SnGeSi4 in P3m1
functional: r²SCAN
energy of formation: 0.10 eV/atom

rhombohedral Sb₂Se₃, 2D sheet, number of layers: 3
functional: PBE+D3(BJ)
ionization energy: 5.08 eV
expt.: Sb2Se3 (orthorhombic, Pbnm setting, Pnma): ionisation energy = 5.13 eV ((100) face, XPS valence band edge and secondary electron cut-off)

matlockite (PbFCl), neutral interstitial hydrogen atom, 24-site supercell, all Δμ = 0 relative to the elemental phases
functional: PBEsol
remark: doubtful: it includes the strain energy of another functional's geometry
defect formation energy: 2.26 eV

3R-MoS2 in R3m, sheet, 1 layer
functional: optB86b-vdW
ionization energy: 6.08 eV
expt.: MoS2 (2H monolayer, P63/mmc): ionisation energy = 6.02 eV (monolayer, UPS)

In2GaAlP4 in Pm
functional: LDA
volume: 22.3 Å³/atom

γ′-Ni₃Ga
functional: PET-OMat-S (machine-learned potential)
energy of formation: -0.28 eV/atom

LiScTeSe in R3m
functional: PBEsol
lattice constant a: 4.446 Å
lattice constant c: 19.79 Å
density: 3.801 g/cm³
mean distance to the nearest neighbour: 2.628 Å
mean distance from Te to its 4 nearest neighbours: 2.658 Å
mean distance from Se to its 4 nearest neighbours: 2.635 Å

WTe₂ in Pmn2₁, 2D sheet, number of layers: 2
functional: LDA
density of states within about 0.2 eV of the Fermi level: 0.202 states/eV per atom

In2Ga2PSbAs2 in C2
functional: revPBE+D3(BJ)
remark: doubtful: it includes the strain energy of another functional's geometry
energy of mixing from In2Ga2PAs3 and In2Ga2PSb3 in the C2 structure: 6.156 meV/atom

InGaSb2 in P3m1, (11-20) surface, 9.1 Å film
functional: HSE06+D3(BJ)
electron affinity: 3.65 eV

InGa₂Al₃N₆ in P1, neutral missing nitrogen atom (site 1 of 6), 24-site supercell, all Δμ = 0 relative to the elemental phases
functional: LDA
remark: doubtful: it includes the strain energy of another functional's geometry
defect formation energy: 4.47 eV

ordered Ta₀.₅Nb₀.₅C (010) in R-3m, 4.7 Å thick layer
functional: PBE
work function: 4.15 eV